| formula | symmetry | case | theory | remark | result | observed |
|---|---|---|---|---|---|---|
| fcc Ir | Fm-3m | at 1.5 GPa | PBE | - | mean atomic volume 14.5 Å3/atom | Ir (Fm-3m) at ambient pressure: volume 14.15 Å³/atom (diffraction) |
| AgCu₂Al | R3m | - | optB88-vdW | - | calculated E_gap 0.00 eV | - |
| HfSSe | P2/m | - | PBE+D3(BJ) | - | effective mass of electrons 0.39 m0 | - |
| V₂SSe₃ | - | sheet | r2SCAN | doubtful | ionization potential 5.77 eV | - |
| Ge₂Au₂Te₅ | P3̄m1 | - | r2SCAN | doubtful | average DOS within approximately ±0.2 eV of the Fermi level 0.384 states/eV per atom | - |
| Mg₃SeTe₂ | P3m1 | - | PET-OMAD-S (machine-learned potential) | - | elastic constant C44 9.82 GPa; Poisson's ratio (Voigt–Reuss–Hill average) 0.364; vL (polycrystal) 3.767 km/s; transverse elastic wave velocity in the polycrystal 1.743 km/s; Debye temperature (elastic) 186.5 K | - |
| GaSe | - | sheet, on the lattice of GaTe | PBE+D3 | - | conduction band minimum below the vacuum level 4.44 eV | - |
| InGaCuO₄ | R3m | - | SevenNet-l3i5 (machine-learned potential) | - | mean atomic volume 12.0 Å3/atom | - |
| La₂PbS₄ | I4̄2d | - | SCAN | - | calculated E_gap 2.48 eV | - |
| pyrochlore Y₂Hf₂O₇ | Fd3̄m | uniaxially strained by -1% along [001] | PBE | - | calculated E_gap 3.09 eV | - |
| In₆AlSb₇ | R3 | cell parameters taken from Ga₆AlSb₇ | r2SCAN | - | calculated E_gap 1.15 eV | - |
| AsGa₄AlN₆ | P3m1 | - | PBE | - | crystallographic density Dx 5.250 g/cc; mean nearest-neighbour distance 1.963 Å; length of lattice vector a 3.221 Å; lattice constant c 16.37 Å; mean distance between the arsenic site and the 4 closest atoms 2.198 Å | - |